- Pb5Sb8S17 (space group C2/c, monoclinic), (1 1 2) facet: r²SCAN+rVV10 γ_surf 0.32 J/m2
- SrP2 (space group P21/c, monoclinic): r²SCAN+rVV10 ΔHf -0.96 eV per atom
- cubic CdF2: Boltzmann equation in r²SCAN off-diagonal fraction κOD/κL at room temperature (BTE, r2SCAN) 9.15 %, highest-to-lowest directional ratio of lattice thermal conductivity κl at room temperature obtained by solving the BTE with r2SCAN force constants 1.00, κ_lat along the lowest-conductivity axis (T = 300 K, BTE, r²SCAN) 4.46 W/(m K), average phonon broadening relative to mode frequency at room temperature from the BTE with the r2SCAN functional 7.20 %, mean phonon thermal conductivity at room temperature calculated with the r2SCAN functional 4.46 W/(m K); vs experiment: thermal conductivity = 4.4 W/(m K) (300 K, steady-state longitudinal heat flow)
- Mg2ZnBN3 (space group P63/mmc, hexagonal): HSE06 calculated lowest direct bandgap 2.10 eV